{"compound": "DyCd", "space_group": "Pm-3m", "method": "r²SCAN", "volume [Å³ per atom]": 25.7}
{"compound": "HfZr2N4", "space_group": "Pnma", "method": "r²SCAN", "volume [Å³ per atom]": 12.3}
{"compound": "wurtzite magnesium selenide", "method": "HSE06", "volume [Å³ per atom]": 26.4}
{"compound": "I6K2O18Pt", "space_group": "No. 148", "method": "r²SCAN", "volume [Å³ per atom]": 15.4}
{"compound": "AgAl2", "space_group": "No. 225", "method": "r²SCAN", "volume [Å³ per atom]": 18.4}
{"compound": "GePdSb", "space_group": "No. 61", "method": "r²SCAN", "volume [Å³ per atom]": 20.3}
{"compound": "B9Rb4S9", "space_group": "No. 2", "method": "r²SCAN", "volume [Å³ per atom]": 22.6, "measured": "volume = 22.12 Å³/atom (diffraction)"}
{"compound": "Sr16Hg16Cd32O", "space_group": "C2/m", "system": "no spin", "method": "r²SCAN", "volume [Å³ per atom]": 26.2}
{"compound": "NbRb3Se2Te2", "space_group": "No. 42", "method": "r2SCAN+rVV10", "volume [Å³ per atom]": 38.9}
{"compound": "Pd4Au3", "space_group": "R-3m", "method": "r²SCAN", "volume [Å³ per atom]": 16.1}
{"compound": "Cs3Pb2Br7", "space_group": "I4/mmm", "method": "r2SCAN+rVV10", "volume [Å³ per atom]": 42.2}
{"compound": "Co5Fe4Ge", "space_group": "No. 12", "method": "r²SCAN", "volume [Å³ per atom]": 11.6}
{"compound": "GaLi8Mg48O64Sc7", "space_group": "No. 139", "method": "r²SCAN", "volume [Å³ per atom]": 9.3}
{"compound": "Gd3In3Pd2", "space_group": "No. 189", "method": "r²SCAN", "volume [Å³ per atom]": 23.9}
{"compound": "Cu8Cd4Sn3OsTe8Se8", "space_group": "Imm2", "method": "r2SCAN+rVV10", "volume [Å³ per atom]": 26.3}
{"compound": "F3FeNa2O4S", "space_group": "No. 11", "method": "r2SCAN+U", "volume [Å³ per atom]": 12.3}
{"compound": "Ga2SiTe", "space_group": "No. 115", "method": "r²SCAN", "volume [Å³ per atom]": 25.7}
{"compound": "anhydrite III (anhydrous calcium sulfate)", "space_group": "No. 180", "method": "r²SCAN", "volume [Å³ per atom]": 14.7, "measured": "volume = 14.72 Å³/atom (diffraction)"}
{"compound": "AlGa14MnO24", "space_group": "No. 1", "method": "r²SCAN", "volume [Å³ per atom]": 10.5}
{"compound": "bismuth nickel manganese oxide", "space_group": "No. 15", "method": "r2SCAN+U+rVV10", "volume [Å³ per atom]": 11.6}
{"compound": "AlIr7O48Sr24", "space_group": "No. 1", "method": "r²SCAN", "volume [Å³ per atom]": 14.1}
{"compound": "Ag2BeGeSe4", "space_group": "No. 121", "method": "r2SCAN+rVV10", "volume [Å³ per atom]": 22.7}
{"compound": "Lu4MnS7", "space_group": "No. 8", "method": "r²SCAN", "volume [Å³ per atom]": 20.8}
{"compound": "Mg2IrSi", "space_group": "P63/mmc", "method": "LDA", "volume [Å³ per atom]": 16.0}
{"compound": "Ag2O2Sr", "space_group": "No. 141", "system": "spin-paired calculation", "method": "r²SCAN", "volume [Å³ per atom]": 16.7}
{"compound": "Nb3S5", "space_group": "No. 1", "method": "r²SCAN", "volume [Å³ per atom]": 18.4}
{"compound": "Pt11ZrS24", "space_group": "R-3", "method": "r2SCAN+rVV10", "volume [Å³ per atom]": 19.4}
{"compound": "Mn2Se3", "space_group": "No. 12", "method": "r²SCAN", "volume [Å³ per atom]": 21.6}
{"compound": "CoSiW", "space_group": "No. 62", "method": "r²SCAN", "volume [Å³ per atom]": 12.4}
{"compound": "GePt5", "space_group": "No. 12", "method": "LDA", "volume [Å³ per atom]": 14.8}
{"compound": "AgS2Y4", "space_group": "No. 63", "method": "r²SCAN", "volume [Å³ per atom]": 24.4}
{"compound": "LiCd3", "space_group": "P63/mmc", "method": "r²SCAN", "volume [Å³ per atom]": 19.6}